Computed values

r2SCAN run on CuSeO3 (P-1) finished: net spin moment = 0.00 μB/atom; vs experimental value: CuSeO3 (Pnma): saturation moment per atom 0.14 μB (powder, magnetometry)
r2SCAN run on tetragonal Sr2Pt4AuSb3 (P-4m2, tetragonal) finished: mean Bader effective charge QB of Sr = 1.47 e, mean Bader effective charge QB of Pt = -0.93 e, mean Bader effective charge QB of Au = -0.37 e, mean Bader effective charge QB of Sb = 0.38 e